DFT results

With CHGNet 0.3.0 (machine-learned potential), we obtain for Pt8NiPd (P4/m) ((001) biaxial strain, ε = -1.6%) a strain energy per atom of 2.311 meV per atom and a mean in-plane normal stress in the tension-positive convention of -1.284 GPa.
Calculations on delafossite CuGaO2 (R-3m) (+1.6% uniaxial strain along [0001]) with DFT-PBEsol yield a theoretical direct band gap of 1.534 eV. When CuGaO2 (Pna21) is measured, the optical gap is 1.47 eV (at an unstated temperature, by diffuse reflectance, on a powder).
Calculations on LiNbCoAl (F-43m) with DFT-HSE06 yield an atomic volume of 12.7 A^3/atom.
Calculations on LaH2I (R-3m) ([11-20]–[1-100] shear strain: +1.5%) with HISS yield a theoretical band gap E_g of 3.44 eV.
With vdW-DF2, we obtain for InGa2BAs2P2 (Cm) (remark: doubtful: it includes the strain energy of another functional's geometry) a formation energy per atom of -0.05 eV per atom.
Calculations on AlNbO4 (Pnc2) with SevenNet-l3i5 (machine-learned potential) (remark: without LO-TO splitting) yield a highest phonon wavenumber at q = 0 (without LO–TO splitting) of 836 cm-1.
With DFT-PBEsol, we obtain for OsTlCl6 (R-3m) (remark: doubtful) a m_e* of 1.47 m_0.
With vdW-DF2, we obtain for NiAuAl2 (R3m) an atomic volume of 16.7 A^3/atom.
Calculations on K2CaI4 (C2/m) with DFT-PBEsol yield an ε_∞ (isotropic average) of 3.450 and a static refractive index n(0) averaged over directions of 1.857.
Calculations on Hf2InN (P6_3/mmc) with revTPSS yield a formation energy per atom of -1.13 eV per atom.
With DFT-r2SCAN, we obtain for Pb3Sc4O9 (R-3) a theoretical band gap E_g of 2.69 eV.
Calculations on YScAlN3 (P3m1) with N12 yield a lowest zone-center optical phonon frequency (negative if imaginary) of 143.9 cm-1.